DFT results

| Formula | Space group | Case | expt. | Theory | Remark | ω$_{max}$(Γ) [cm^-1] |
|---|---|---|---|---|---|---|
| hcp copper | - | ε$_{biax}$ = +2% in the (0001) plane, all other strains zero | - | EAM (force field) | without LO-TO splitting | 248 |
| 1T-hafnium disulphide | P$\bar{3}$m1 | (0001) biaxial strain, ε = -1% | unstrained HfS2 (P-3m1): highest zone-centre phonon 338 cm⁻¹ (Raman at room temperature) | PBE+D3(BJ) | without LO-TO splitting | 339 |
| PtW | Pmma | - | - | PBE | without LO-TO splitting | 178 |
| FeNi$_2$Pt | R$\bar{3}$m | - | - | EAM (force field) | without LO-TO splitting | 291 |
| MoNbS4 | P-6m2 | +1.2% biaxial strain in the (0001) plane | - | PBE+D3(BJ) | without LO-TO splitting | 437 |
| beta-quartz beryllium fluoride | - | - | - | PBEsol | without LO-TO splitting | 870 |
| HfIn$_2$MgO$_6$ | P$\bar{3}$m1 | +1.5% strain applied along the [11$\bar{2}$0] axis | - | PBEsol | without LO-TO splitting | 664 |
| CaHfS$_2$Sb$_2$ | P4mm | - | - | PET-MAD-S 1.6 (machine-learned potential) | without LO-TO splitting | 290 |
| TaW | Cmmm | (001) biaxial strain, ε = +1.2% | - | PBEsol | without LO-TO splitting | 196 |
| AsGa$_4$P$_2$Sb | P$\bar{4}$2m | - | - | SevenNet-0 (machine-learned potential) | without LO-TO splitting | 309 |
| β-NaFeO2-type lithium indium sulfide | - | +2.25% [100]/[010] shear strain | unstrained LiInS2 (Pna21): highest zone-centre phonon 400.4 cm⁻¹ (single crystal, polarized infrared reflectivity fit) | MACE-MPA-0 (machine-learned potential) | without LO-TO splitting | 371 |
| Al$_5$Cu$_5$Ru$_2$ | R3 | - | - | PET-OMat-S (machine-learned potential) | without LO-TO splitting | 400 |
| GeSi$_7$ | Amm2 | lattice fixed to that of SnSi$_7$ | - | PET-OMat-S (machine-learned potential) | without LO-TO splitting | 468 |
| HfMoN | Pm | - | - | PET-OMat-S (machine-learned potential) | without LO-TO splitting | 600 |
| cubic barium disilicide | - | - | BaSi2 (orthorhombic, Pnma): highest zone-centre phonon 486 cm⁻¹ (film, Raman microscopy) | PBE | without LO-TO splitting | 343 |
| FeSi-type RuSi | P213 | - | - | MACE-MPA-0 (machine-learned potential) | without LO-TO splitting | 418 |
| Cd$_8$S$_4$Se$_3$Te | P3m1 | - | - | Stillinger-Weber (force field) | without LO-TO splitting | 368 |
| Al$_3$Fe$_3$O$_4$Te$_4$ | R3m | - | - | PET-OMat-S (machine-learned potential) | without LO-TO splitting | 762 |
| BiC$_3$InN$_6$ | R3c | - | - | MACE-MPA-0 (machine-learned potential) | without LO-TO splitting | 2257 |
| thorium dodecaboride (ThB$_{12}$) | Fm$\bar{3}$m | 2.5 GPa | - | SevenNet-l3i5 (machine-learned potential) | without LO-TO splitting | 923 |
| rock-salt NbC | Fm-3m | - | zone-centre TO phonon 17 THz (zone-centre optical mode, TO and LO not distinguished) | CHGNet 0.3.0 (machine-learned potential) | without LO-TO splitting | 96 |
| AlAs$_4$Ga$_3$ | Amm2 | - | - | MACE-MPA-0 (machine-learned potential) | without LO-TO splitting | 331 |
| C$_2$NbTa | P$\bar{6}$ | - | - | PET-OMAD-S (machine-learned potential) | without LO-TO splitting | 748 |
| Si$_{11}$Sn | P$\bar{4}$m2 | (001) biaxial strain, ε = +3% | - | PET-OMat-S (machine-learned potential) | without LO-TO splitting | 473 |